DFT results

We ran PET-OMAD-S (machine-learned potential) on A15 Nb₃Ga and found that its volume is 16.8 Å^3/atom. In experiments on it, the volume is 17.21 Å³/atom (diffraction).

We ran PET-MAD-S 1.6+D3(BJ) (machine-learned potential) on Mg3Sb2 in P-3m1 (-1.5% uniaxial strain along [11-20], other dimensions held) (remark: without LO-TO splitting) and found that its maximum zone-center phonon frequency (no LO-TO splitting) is 259 cm⁻¹.

When K₂HI in No. 123 is calculated with PET-OMAD-S (machine-learned potential) (remark: doubtful: the cell and its end members may not have kept one structure), the mixing enthalpy with respect to Fm3̄m KI and Fm3̄m KH is 108.0 meV/atom.

We ran r²SCAN on AuIn2 in Fm-3m (+1% biaxial strain in the (111) plane) and found that its electronic density of states near the Fermi level (within about 0.2 eV) is 0.335 states/eV per atom, its mean Fermi velocity ⟨v_F⟩ is 11.87 10⁵ m/s and its average in-plane stress (σ_xx + σ_yy)/2 (tensile > 0) is 0.873 GPa.